Calculated properties

At the PET-OMat-S (machine-learned potential) level, V<sub>2</sub>ScB<sub>6</sub> [P6<sub>3</sub>/mmc] shows a formation energy per atom of -0.77 eV atom⁻¹.

According to HSEsol, Rb2CrCl2Br2 [I4/mmm] (spins alternating (110) planes) has a maximum spin magnetic moment on a single atom of 3.646 Bohr magnetons.

According to DFT (r2SCAN), CdSr<sub>2</sub>SeO<sub>6</sub> [Fm-3m] (on the lattice of Ba2CdSeO6) has a Hill-averaged shear modulus G<sub>H</sub> of 43.01 GPa, a VRH-averaged elastic modulus E of 112.8 GPa, an elastic tensor component C<sub>11</sub> of 182.5 GPa, an elastic tensor component C<sub>12</sub> of 58.61 GPa and an elastic tensor component C<sub>44</sub> of 33.57 GPa.

At the hybrid DFT (HSE06) level, ordered Si<sub>0.2</sub>Ge<sub>0.8</sub> [R-3m] (+1% biaxial strain in the (11-20) plane) shows a computed minimum direct band gap of 0.920 eV. In the lab, Si0.2Ge0.8 (hexagonal (lonsdaleite, 2H) random alloy, P63/mmc) shows a band gap of 0.57 eV (nanostructure, 4 K, photoluminescence).

According to SevenNet-l3i5 (machine-learned potential), NiAl<sub>3</sub>Zr<sub>2</sub> [R-3m] has a cell volume per atom of 16.8 Å³/atom.

According to hybrid DFT (HSE06), Sr2SnTe3 [P-3m1] (remark: without LO-TO splitting) has a maximum zone-center phonon frequency (no LO-TO splitting) of 153 1/cm.

According to r²SCAN+SOC, SnSiO3 [R3m] has an average electron effective mass of 0.33 m_e.

At the hybrid DFT (HSE06) level, YBr<sub>3</sub> [Pmmn] shows a computed bandgap energy of 4.27 eV.

According to N12, CoZr<sub>3</sub>Si<sub>3</sub> [C2/m] (remark: doubtful: it includes the strain energy of another functional's geometry) has a formation energy per atom of -1.18 eV atom⁻¹.

According to DFT (r2SCAN), GaAu<sub>6</sub> [R-3] has a density of states within about 0.2 eV of the Fermi energy of 0.276 states/eV per atom.

According to SCAN+rVV10, FeHfSb [P6<sub>3</sub>mc] (remark: doubtful) has a cell volume per atom of 17.6 Å³/atom.

At the DFT (LDA) level, ZnHgMgS<sub>3</sub> [P3m1] shows a hole effective mass m<sub>h</sub>* harmonically averaged over directions of 0.396 m_e.

At the OFR2 level, GaPdHf [P-62m] shows a cell volume per atom of 16.7 Å³/atom. In the lab, GaPdHf (P-62c) shows a volume of 16.99 Å³/atom (293 K, diffraction).

At the DFT (r2SCAN) level, ordered Zn<sub>2</sub>PCl<sub>0.5</sub>I<sub>0.5</sub> [R-3m] shows a ρ of 5.150 g/cm^3, an average nearest-neighbor distance of 2.590 Å, a cell parameter a of 3.788 Å, a c lattice constant of 37.81 Å and a d<sub>avg</sub> (Zn site to first-shell neighbours) of 2.602 Å.

At the DFT-PBEsol level, Sn<sub>2</sub>Mo<sub>5</sub>V [P-4m2] shows a density of states within about 0.2 eV of the Fermi energy of 0.573 states/eV per atom.

According to DFT (r2SCAN), Ti<sub>2</sub>HfSiO<sub>8</sub> [Pmmn] (on the lattice of HfSn2SiO8) has an average nearest-neighbor distance of 1.913 Å and an avg. NN distance at the Ti site (6 neighbors) of 2.026 Å.

According to mBEEF, ordered W<sub>0.5</sub>Mo<sub>0.5</sub>IrCo<sub>2</sub> [Amm2] has a formation energy per atom of -0.13 eV atom⁻¹.

At the PBEsol+DMFT level, GaCo<sub>3</sub>Fe<sub>2</sub> [C2/m] shows a largest persistent d-electron local moment in the paramagnet of 2.121 Bohr magnetons and a maximum instantaneous local moment of a d shell of 2.498 Bohr magnetons.

According to r²SCAN-L, C15 ZrCo2 [Fd-3m] has a density of states within about 0.2 eV of the Fermi energy of 1.282 states/eV per atom.

At the DFT (r2SCAN) level, ilmenite-type SnZnO<sub>3</sub> [R-3] (+1% uniaxial strain along [0001], other dimensions held) shows an average electron effective mass of 0.22 m_e.

According to mBJ, AgNa2AsS4 [Pmn21] (remark: doubtful) has a hole effective mass m<sub>h</sub>* harmonically averaged over directions of 1.736 m_e.

At the MACE-MPA-0 (machine-learned potential) level, ordered Zn<sub>0.4</sub>Cd<sub>0.6</sub>Se<sub>0.1</sub>S<sub>0.1</sub>Te<sub>0.8</sub> [P1] (-1% biaxial strain in the (001) plane) shows a strain energy E<sub>s</sub> of 1.091 meV per atom and an average in-plane normal stress (+ tensile, − compressive) of -0.548 GPa.

At the DFT-PBEsol level, Re3Pt12Cu [P4/mmm] shows a formation energy per atom of 0.01 eV atom⁻¹.

At the HSEsol level, C<sub>3</sub>H<sub>6</sub>N<sub>8</sub> [P-1] (at 1 GPa) (remark: doubtful) shows a hole effective mass m<sub>h</sub>* harmonically averaged over directions of 2.848 m_e.

According to HSE06+D3, C<sub>2</sub>H<sub>3</sub>N [Cmc2<sub>1</sub>] (at 3 GPa) has a cell volume per atom of 8.4 Å³/atom.

At the DFT (r2SCAN) level, Cs2HgSe2 [C2/m] shows a cell volume per atom of 44.2 Å³/atom. When Cs2HgSe2 (Pbam) is measured, the volume is 39.83 Å³/atom (100 K, diffraction).

According to rVV10, C<sub>6</sub>H<sub>11</sub>F<sub>6</sub>N<sub>2</sub>P [P2<sub>1</sub>/c] (at 2 GPa) has a lowest zone-centre optic mode frequency (negative when imaginary) of 37.92 1/cm.

According to PET-OMat-S (machine-learned potential), Sc4AgMg2In [R-3m] has an elastic tensor component C<sub>44</sub> of 23.57 GPa, a Hill-averaged Poisson ratio of 0.308, a longitudinal sound speed in the polycrystalline material of 4.719 km s⁻¹, an aggregate shear-wave velocity V<sub>S</sub> of 2.487 km s⁻¹ and a Debye temperature Θ<sub>D</sub> from the average sound velocity of 295.2 K.

At the DFT (r2SCAN) level, Fe<sub>4</sub>Sr<sub>2</sub>GeP<sub>3</sub> [Amm2] (+0.75% shear strain between [100] and [010]) shows an average nearest-neighbor distance of 2.387 Å, a minimum first-shell coordination distance d<sub>min</sub> of Ge of 2.308 Å and a longest Ge bond length in the first coordination shell of 2.314 Å.

At the PET-OMat-S (machine-learned potential) level, Ga<sub>2</sub>InMgBa [F222] shows a lowest zone-centre optic mode frequency (negative when imaginary) of 59.32 1/cm.

At the r²SCAN+SOC level, SnAuPd<sub>2</sub> [P4/mmm] shows a cell volume per atom of 16.9 Å³/atom.

At the DFT (r2SCAN) level, Zn<sub>5</sub>MgS<sub>5</sub>Se [P3m1] shows a cell parameter a of 3.873 Å, a c lattice constant of 19.01 Å, a ρ of 3.971 g/cm^3 and an average nearest-neighbor distance of 2.350 Å.